DFT results

hexagonal GaVTe₄ in P6̄m2 | PBE+D3(BJ) | E_form -0.08 eV per atom
monoclinic ordered Si₂.₅Ge₀.₅N₄ in Pm, uniaxially strained by +1.2% along [010] | LDA | computed direct band gap 4.007 eV
vacancy-ordered double perovskite Cs₂MoCl₆ in Fm3̄m | PBE | bulk elastic modulus 8 GPa
trigonal ordered Cd₀.₅Hg₀.₅S₀.₅Te₀.₅ in P3m1, biaxial ε_∥ = +1.6%, (0001) plane | revPBE | computed E_gap 0.00 eV
rock-salt InN | HSEsol | computed E_gap 0.89 eV [experiment: InN (phase not stated): band gap 0.7 eV (298 K, low doping, approximate)]
monoclinic CuC₅N₃H₄S in P2₁ | r2SCAN+D3(BJ) | electron effective mass m* 5.69 m0
SnSiGe2 in R3m, -1% biaxial strain in the (0001) plane | r2SCAN | DOS near E_F (about ±0.2 eV) 0.035 states/eV per atom
MgZn3O4 in P3m1 | rigid-ion Morse (force field) | cell volume per atom 11.7 Å^3/atom
Si5Ge7 in P3 | GFN1-xTB (tight binding) | Voigt–Reuss–Hill shear modulus 36.97 GPa | Hill-averaged Young's modulus 95.30 GPa | C11 130.8 GPa | C12 52.80 GPa | C13 40.55 GPa | C33 147.1 GPa
rhombohedral BiSbSe₂Te in R3m, biaxial ε_∥ = -1.5%, (0001) plane | HSE06 | computed E_gap 0.73 eV [experiment: unstrained BiSbSe2Te (tetradymite solid solution, R-3m): band gap 0.3 eV (77 K, scanning tunneling spectroscopy)]
rhombohedral LaYAl₂O₆ in R32, biaxial ε_∥ = -1.2%, (0001) plane | PBE | perpendicular strain ε_⊥ along the (0001) normal 0.585 %
GaSb in R-3m | PBE+D3(BJ) | DOS near E_F (about ±0.2 eV) 0.502 states/eV per atom | average band velocity magnitude at E_F 13.06 10⁵ m/s
cubic HfN in Fm3̄m, cell parameters taken from TiN | LDA | mean NN distance 2.088 angstrom | average Hf-site bond length (6 nearest neighbors) 2.088 angstrom
VN in P63/mmc, started as P63/mmc | PBE | cell volume per atom 8.7 Å^3/atom [experiment: VN (Fm-3m): volume 8.77 Å³/atom (diffraction)]
tetragonal Nb₈Ni₂GaSi in P422 | PBEsol | E_form -0.31 eV per atom
tetragonal ordered Si₀.₅Sn₀.₅O₂ in P4̄m2 | PBEsol | crystal density 5.517 g cm⁻³ | mean NN distance 1.840 angstrom | unit-cell parameter a 3.219 angstrom | average Si-site bond length (4 nearest neighbors) 1.744 angstrom
AuAgZn2 in Fm-3m | PBEsol | C44 64.41 GPa | Poisson's ratio (Voigt–Reuss–Hill average) 0.405
monoclinic CaAl₂C₂ in P2/m | r2SCAN | DOS near E_F (about ±0.2 eV) 0.258 states/eV per atom
rhombohedral Na₄HgP₂ in R3̄m | PBEsol | crystal density 3.251 g cm⁻³ | mean NN distance 2.684 angstrom | unit-cell parameter a 4.970 angstrom | c-axis lattice parameter 25.39 angstrom | first-shell ⟨d⟩ at the Na site 3.191 angstrom [experiment: a = 5.008 Å (single crystal, single-crystal X-ray diffraction)]
double perovskite Sr₂NiMoO₆ in I4/m, uniaxially strained by +1% along [100] | r2SCAN | largest on-site spin moment 1.672 μ_B [experiment: unstrained Sr2NiMoO6 (I4/m): ordered moment 1.92 μB (for Ni, 2 K, neutron powder diffraction)]
rhombohedral CsICl₂ in R3̄m | PBEsol | wavenumber of the lowest-lying optical phonon at the Brillouin zone centre (negative if imaginary) 41.71 cm-1
hexagonal NaO in P6̄2m, biaxial ε_∥ = -0.8%, (112̄0) plane | PBE | perpendicular strain ε_⊥ along the (112̄0) normal 0.443 %
Fe2Ru3Ni3 in Pmmm, +2.4% uniaxial strain along [010], other dimensions held | PBEsol | DOS near E_F (about ±0.2 eV) 1.114 states/eV per atom | spin polarisation near the Fermi level 2.63 % | largest on-site spin moment 2.427 μ_B | strain-induced change in total energy 7.809 meV/atom | uniaxial stress (tension positive) 8.555 GPa
tetragonal ScBiAl₂O₆ in I4̄2m, pressure: 2.5 GPa | LDA | volume strain ε_V -1.109 %